Computed values

[PET-OMat-S (machine-learned potential)] Na2AgCuSe2 (space group P-6m2, hexagonal) (remark: without LO-TO splitting): ω_max(Γ) = 198 cm⁻¹
[PBEsol] RbK3S2 (space group P-4m2, tetragonal) (remark: without LO-TO splitting): ω_max(Γ) = 184 cm⁻¹
[HISS] TiPt6Pd (space group P4/mmm, tetragonal) (remark: without LO-TO splitting): ω_max(Γ) = 210 cm⁻¹
[r2SCAN] Pd3Bi (space group Pmmn), on the lattice of Pd3Sn (remark: without LO-TO splitting): ω_max(Γ) = 203 cm⁻¹
[Stillinger-Weber (force field)] 8H-ZnS (space group P63mc), -3.6% biaxial strain in the (10-10) plane (remark: without LO-TO splitting): ω_max(Γ) = 484 cm⁻¹ [observed: unstrained ZnS (F-43m): highest zone-centre phonon 278 cm⁻¹ (at 16 K, by Raman scattering)]
[PBEsol] CaAl2O4 (space group P6322, hexagonal) (remark: without LO-TO splitting): ω_max(Γ) = 1063 cm⁻¹
[PET-OMat-S (machine-learned potential)] Ga3BN3P (space group P3m1) (remark: without LO-TO splitting): ω_max(Γ) = 897 cm⁻¹
[r2SCAN] Ti3Cu (space group P4/mmm, tetragonal) (remark: without LO-TO splitting): ω_max(Γ) = 269 cm⁻¹
[HSE06] SiGe4C (space group P3m1, trigonal), ε_[1-100] = +1.5%, uniaxial (remark: without LO-TO splitting): ω_max(Γ) = 659 cm⁻¹
[PBEsol] TaWMo4 (space group Cmmm), -2% biaxial strain in the (010) plane (remark: without LO-TO splitting): ω_max(Γ) = 286 cm⁻¹
[PBEsol] MgGeAs2O8 (space group C2/m, monoclinic) (remark: without LO-TO splitting): ω_max(Γ) = 934 cm⁻¹
[PBEsol] MgGa2PbN4 (space group I-42m, tetragonal) (remark: without LO-TO splitting): ω_max(Γ) = 596 cm⁻¹
[HSEsol] LiSr2AgO4 (space group P4/mmm, tetragonal) (remark: without LO-TO splitting): ω_max(Γ) = 623 cm⁻¹
[r2SCAN] Sn5C (space group P3m1, trigonal) (remark: without LO-TO splitting): ω_max(Γ) = 525 cm⁻¹
[PBEsol] Ti2WCu6 (space group P6/mmm) (remark: without LO-TO splitting): ω_max(Γ) = 273 cm⁻¹
[r2SCAN] BaLaTe2 (space group R-3m), +1% biaxial strain in the (0001) plane (remark: without LO-TO splitting): ω_max(Γ) = 132 cm⁻¹
[PBEsol] ZrTi3Mo6Cr2 (space group R3m), on the lattice of Hf3ZrMo6Cr2 (remark: without LO-TO splitting): ω_max(Γ) = 333 cm⁻¹
[PET-OMat-S (machine-learned potential)] Cu2S3 (space group Fdd2, orthorhombic) (remark: without LO-TO splitting): ω_max(Γ) = 333 cm⁻¹
[r2SCAN] CaYAgSSe2 (space group Cmcm, orthorhombic) (remark: without LO-TO splitting): ω_max(Γ) = 250 cm⁻¹
[r2SCAN] ThCr2Si2-type LaCo2P2, at 6 GPa (remark: without LO-TO splitting): ω_max(Γ) = 395 cm⁻¹ [observed: LaCo2P2 (I4/mmm) at ambient pressure: highest zone-centre phonon 347.6 cm⁻¹ (single crystal, Raman)]
[PET-OMAD-S (machine-learned potential)] BaSnO3 (space group Cmcm, orthorhombic) (remark: without LO-TO splitting): ω_max(Γ) = 612 cm⁻¹ [observed: BaSnO3 (cubic perovskite, Pm-3m): highest zone-centre phonon 723 cm⁻¹ (single crystal, LO3 mode, flux-grown, far-IR spectroscopy)]
[HSE12s] Y2FeZnC (space group P4/mmm, tetragonal), ε_[110] = +3.6%, uniaxial (remark: without LO-TO splitting): ω_max(Γ) = 706 cm⁻¹
[PBEsol] InGe2Sb (space group I-42d, tetragonal) (remark: without LO-TO splitting): ω_max(Γ) = 221 cm⁻¹
[PET-MAD-S 1.6 (machine-learned potential)] CaCu2SiSe2Te2 (space group C2, monoclinic) (remark: without LO-TO splitting): ω_max(Γ) = 390 cm⁻¹
[PET-OMAD-S (machine-learned potential)] Zr2VC2N (space group P-3m1) (remark: without LO-TO splitting): ω_max(Γ) = 666 cm⁻¹
[MACE-MPA-0 (machine-learned potential)] Cs2KCo3Se6 (space group C2/m, monoclinic), ε_biax = -2.4% in the (100) plane (remark: without LO-TO splitting): ω_max(Γ) = 247 cm⁻¹
[PBEsol] K2HfRuO6 (space group Fm-3m, cubic) (remark: doubtful; without LO-TO splitting): ω_max(Γ) = 839 cm⁻¹
[r2SCAN+D3(BJ)-ATM] CaInO6I (space group P312, trigonal) (remark: without LO-TO splitting): ω_max(Γ) = 704 cm⁻¹
[r2SCAN] Ga5AlN2P4 (space group P3m1), +1.6% biaxial strain in the (11-20) plane (remark: without LO-TO splitting): ω_max(Γ) = 623 cm⁻¹
[BLYP] BaMgAu (space group P-6m2, hexagonal) (remark: without LO-TO splitting): ω_max(Γ) = 209 cm⁻¹
[PBEsol] MgCdSn2P2As2 (space group P1, triclinic), ε_[100] = -1.5%, uniaxial (remark: without LO-TO splitting): ω_max(Γ) = 355 cm⁻¹
[PBEsol] Mg4ZnS5 (space group I4/m, tetragonal) (remark: without LO-TO splitting): ω_max(Γ) = 296 cm⁻¹